DFT (PBE) gives Pt3NiGeSi3 [Pm] (at 16 GPa) a V/N of 13.8 Å³ per atom.
PET-MAD-S 1.6 (machine-learned potential) gives SrRu2PbO6 [P4/mmm] (P = 2 GPa) a V/N of 12.0 Å³ per atom.
DFT (PBE) gives BaHfGe [P4/nmm] a V/N of 34.4 Å³ per atom.
MACE-MPA-0 (machine-learned potential) gives Mn5CdS [P4/mmm] a V/N of 13.9 Å³ per atom.
GFN1-xTB (tight binding) predicts that BAs (boron monoarsenide) [P63/mmc] (+0.5% isotropic strain within the (0001) plane) has a V/N of 17.3 Å³ per atom. Experimentally, unstrained BAs (F-43m) has a volume of 13.63 Å³/atom (diffraction).
PET-OMat-S (machine-learned potential) gives ZrHfSi4 [F222] a V/N of 16.5 Å³ per atom.
r2SCAN meta-GGA gives NaAlSi [P4/nmm] a V/N of 20.7 Å³ per atom. Experimentally, it has a volume of 21.03 Å³/atom (diffraction).
PET-MAD-S 1.6 (machine-learned potential) gives GaAl3O6 [R3] (+1.5% isotropic strain within the (11-20) plane) a V/N of 9.0 Å³ per atom.
PET-OMAD-S (machine-learned potential) gives Mg3ZnS2Se2 [I4/mmm] a V/N of 18.4 Å³ per atom.
PET-MAD-S 1.6 (machine-learned potential) predicts that SnSi4C5 [R3m] has a V/N of 11.5 Å³ per atom.
DFT (PBEsol) gives AlBiFe2O6 [R3] (under uniaxial strain of +0.75% in the [0001] direction) a V/N of 10.8 Å³ per atom.
DFT (PBE) predicts that InGaTe2 [C2/m] (remark: doubtful: it relaxed to a cell whose proportions differ from the given one's by over 8%) has a V/N of 28.3 Å³ per atom.